Task: estimate the DFT (PBEsol) result for orthorhombic Cd4SSe2Te in Amm2, No. 38.
Answer: atomic volume 28.5 Å^3/atom

Q: What does PET-OMAD-S (machine-learned potential) give for tetragonal BaMgGe in P4/nmm, No. 129?
A: The atomic volume is 27.9 Å^3/atom.
Experiment gives it a volume of 28.42 Å³/atom (diffraction).

Task: estimate the MACE-MPA-0 (machine-learned potential) result for rhombohedral Bi2PbSnO6 in R3, No. 146.
Answer: atomic volume 16.4 Å^3/atom

Task: estimate the HSE06 hybrid DFT result for triclinic AgAuAl2 in P-1, No. 2.
Answer: atomic volume 17.0 Å^3/atom

Q: What does MS0 give for cubic Rb3ScF6 in Fm-3m, No. 225?
A: The atomic volume is 20.2 Å^3/atom.

Q: What does r2SCAN+D3(BJ) give for monoclinic GaGeS in C2/m, No. 12?
A: The atomic volume is 22.2 Å^3/atom.

Q: What does r2SCAN meta-GGA give for orthorhombic V4W4Sn in Imm2, No. 44?
A: The atomic volume is 15.3 Å^3/atom.

Task: estimate the r2SCAN meta-GGA result for orthorhombic MnB in Cmcm, No. 63.
Answer: atomic volume 8.3 Å^3/atom
Experiment gives MnB (Pnma) a volume of 8.58 Å³/atom (diffraction).